Computed values

PtTe [P42/mmc], (101) surface, 6.8 Å film by HISS+SOC -> calculated bandgap energy 0.00 eV; vs measured: bulk PtTe (R-3m): band gap 0 eV (a metal, no gap)
Y₂GeAs [Cmcm, #63], (010) face, slab thickness = 11.1 Å by mBEEF -> vacuum work function 3.93 eV
ordered Sr₀.₇₅Ca₀.₂₅ZrN₂ [C2/m, #12] by GGA-PBEsol -> formation energy -1.27 eV per atom
BaCaTe4 [P4/nbm], (100) surface, 6.9 Å film by GGA-PBEsol -> surface energy γ 0.44 J m⁻²
Rb₂CdCl₂Br₂ [I4/mmm, #139], Se atom occupying a Br lattice site, 1 out of 10 by r2SCAN+D3(BJ)-ATM -> total magnetization of the cell 1 μ_B, largest local spin magnetic moment μ_spin 0.639 μ_B
Ga₃N₂P [P31m, #157], C atom occupying a N lattice site (site 2 of 2), 1 out of 12 by HSE06 -> calculated largest energy gap near the Fermi level 0.588 eV, calculated ε(lowest unoccupied) − ε(highest occupied) 0.000 eV
Co₃Pd₂Ni₅ [Cm, #8], neutral Ni monovacancy (next to 4 Co and 8 Ni), 30-atom supercell, referenced to the pure elements by MACE-MPA-0 (machine-learned potential) -> formation energy 1.58 eV
CsRbNa2Zn2S4 [C2] by HSE06 -> density 3.303 g/cm3, mean distance to the closest neighbouring atom 2.660 Å, a 7.983 Å, lattice parameter b 12.04 Å, c lattice constant 6.447 Å, interaxial angle β in the conventional cell 121.9 degrees
Cu₂HgSiS₂TeSe [P1, #1] by HSE06 -> mixing energy relative to Cu₂HgSiS₂Se₂ and Cu₂HgSiS₂Te₂ in the C2 structure 5.154 meV/atom
Y₂MnSe₄ [I4₁/amd, #141], S atom occupying a Se lattice site, 1 out of 16 by r²SCAN -> a 8.170 Å, c lattice constant 11.55 Å, average distance from the dopant site to its 4 nearest neighbors 2.692 Å, change in average atomic volume -0.765 %
Mg₂Sc₂Ni [Fmmm, #69] by mBEEF -> density of electronic states g(E) within roughly 0.4 eV on either side of the Fermi level 0.590 states/eV per atom
CsAu₃S₂ [P-3m1, #164], P atom occupying a S lattice site, 1 out of 12 by r²SCAN -> total magnetization of the cell 1 μ_B, largest local spin magnetic moment μ_spin 0.293 μ_B
ZrSnS₄ [C2/m, #12], 2D form, thickness 1 layer by r2SCAN+D3(BJ) -> calculated bandgap energy 1.68 eV
rock salt LaSb, neutral La monovacancy, 32 atoms per supercell by GGA-PBEsol -> density of electronic states g(E) within roughly 0.4 eV on either side of the Fermi level 0.446 states/eV per atom
Ta₂NbGe₂ [P4/mbm, #127] by WC -> density of electronic states g(E) within roughly 0.2 eV on either side of the Fermi level 0.565 states/eV per atom
InSiTe₃ [P-31m, #162] by r2SCAN+D3(BJ) -> a 7.083 Å, c lattice constant 7.219 Å
MgZnGa [P-6m2, #187] by vdW-DF2 -> density of electronic states g(E) within roughly 0.4 eV on either side of the Fermi level 0.298 states/eV per atom
GaAlNAs [Pmn2₁, #31], (100) face, slab thickness = 8.7 Å by r²SCAN -> surface energy γ 0.65 J m⁻²
NbPd9Ag2 [P4/mmm], neutral Ag-on-Pd antisite (site 2 of 4), 24-atom cell by r²SCAN -> density of electronic states g(E) within roughly 0.4 eV on either side of the Fermi level 0.687 states/eV per atom
La₃PdZn [C2/m, #12] by r²SCAN -> calculated bandgap energy 0.00 eV
SrCoO₆At [P312, #149], (11-20) face, slab thickness = 5.2 Å by SCAN -> IP 5.97 eV
double perovskite Sr₂LuBiO₆ by HSE06 -> smallest interatomic separation 2.088 Å
Li5CuO4 [P-1], (100) surface, 9.9 Å film by HSE06 -> calculated bandgap energy 2.85 eV
PdCu₅Ag₃ [Imm2, #44] by r²SCAN -> formation energy 0.05 eV per atom